Computed values

In3Ga3Sb2As4 (space group P3m1) by PET-MAD-S 1.6 (machine-learned potential) => heat of formation -0.27 eV/atom
NbPt2Se4Te2 (space group Cm) by r²SCAN+rVV10 (remark: doubtful: it includes the strain energy of another functional's geometry) => heat of formation -0.51 eV/atom
Sr2B2SiO7 (space group P-421m) by DFT-PBEsol (remark: doubtful) => orientationally averaged effective hole mass (harmonic average) 4.828 m_0
ordered Hf3Te0.75S0.25 (space group P1), +3.6% biaxial strain in the (001) plane, other dimensions held by DFT-HSE06 => calculated VBM–CBM gap 0.00 eV
Ca2AlTaO6 (space group Fm-3m) by SevenNet-0+D3(BJ) (machine-learned potential) => lowest optical phonon frequency at Γ (imaginary shown as negative) -198.0 cm-1
rhombohedral aluminum carbide (space group R-3m), +1.12% shear strain between [0001] and [11-20] by DFT-PBEsol => orientationally averaged effective hole mass (harmonic average) 0.726 m_0, strain energy 0.473 meV/atom, stress in shear 1.179 GPa
tantalum tungsten selenide (TaW3Se8) (space group P-6m2) by DFT-r2SCAN (remark: doubtful: it includes the strain energy of another functional's geometry) => heat of formation -0.67 eV/atom
vanadium molybdenum tantalum sulfide (VMo2TaS8) (space group P3m1) by r²SCAN+rVV10 => electronic DOS in a window of about ±0.4 eV centered on the Fermi energy 0.198 states/eV per atom, spin polarisation of the electronic states near the Fermi level -29.34 %, maximum atom-resolved spin moment 1.036 μ_B
Ag2InSbSe4 (space group I-4m2), +1% biaxial strain in the (001) plane, other dimensions held by DFT-HSE06 => electronic DOS in a window of about ±0.2 eV centered on the Fermi energy 0.160 states/eV per atom
LiLuPtGe (space group F-43m) by MS1 (remark: doubtful: the gap is so narrow that the bands may be inverted) => orientationally averaged effective hole mass (harmonic average) 0.218 m_0
VNi6Ge6 (space group P6/mmm), on the lattice of HfNi6Ge6 by DFT-PBEsol => bulk modulus B0 147 GPa
copper zinc arsenide (CuZnAs) (space group P63mc), -4.5% biaxial strain in the (11-20) plane, other dimensions held by DFT-HSE06 => electronic DOS in a window of about ±0.2 eV centered on the Fermi energy 0.034 states/eV per atom
Cs2K2Zn4Sb3P (space group Cm), +2.4% uniaxial strain along [001], other dimensions held by SevenNet-0+D3(BJ) (machine-learned potential) => strain energy 3.130 meV/atom, uniaxial stress σ (positive in tension) 1.319 GPa
Y5Rh2O12 (space group C2/m), at 16 GPa by DFT-r2SCAN => electronic DOS in a window of about ±0.4 eV centered on the Fermi energy 0.221 states/eV per atom, spin polarisation of the electronic states near the Fermi level -81.95 %, maximum atom-resolved spin moment 0.753 μ_B
Ag2F3 (space group P4/mmm) by PET-MAD-S 1.6 (machine-learned potential) => ΔE (vs. R-3c phase) 73.59 meV/atom
vanadium selenide (V5Se4) (space group I4/m), +0.75% biaxial strain in the (001) plane by DFT-r2SCAN => lattice strain Δd/d0 of the (001) planes -0.540 %
cobalt silicide (Co3Si) (space group P63/mmc), -3% uniaxial strain along [1-100] by MACE-MPA-0 (machine-learned potential) => mean atomic volume 10.6 A^3/atom
In6Al2O (space group Fm-3m), on the lattice of Sc6Al2O by DFT-r2SCAN => bulk modulus B0 103 GPa
hafnium vanadium phosphide (HfV6P4) (space group P-6m2), on the lattice of HfCr6P4 by DFT-PBEsol => elastic stiffness constant C33 383.8 GPa, elastic stiffness constant C44 127.5 GPa, Poisson's ratio (Voigt–Reuss–Hill average) 0.354, longitudinal wave velocity of the polycrystalline aggregate 7.483 km s⁻¹, polycrystalline shear wave velocity 3.559 km s⁻¹, Debye temperature from elastic constants 519.3 K
Cd4SSe3 (space group P3m1) by PET-OMat-S (machine-learned potential) => bulk modulus B0 47 GPa
C5H5NTe3 (space group P-1) by HLE17 => calculated VBM–CBM gap 0.27 eV
cubic antiperovskite Ca3SnO, at 0.5 GPa by DFT-PBEsol => mean atomic volume 21.6 A^3/atom [experiment: Ca3SnO (Pm-3m) at ambient pressure: volume = 22.59 Å³/atom (diffraction)]
HfZrS3 (space group C2/m), +0.8% uniaxial strain along [100] by DFT-r2SCAN => mean atomic volume 20.2 A^3/atom
carbon dioxide (CO2) (space group P42/mnm) by HSE06+D3 => bulk modulus B0 6 GPa [experiment: CO2 (I, Pa-3): bulk modulus = 6.1 GPa]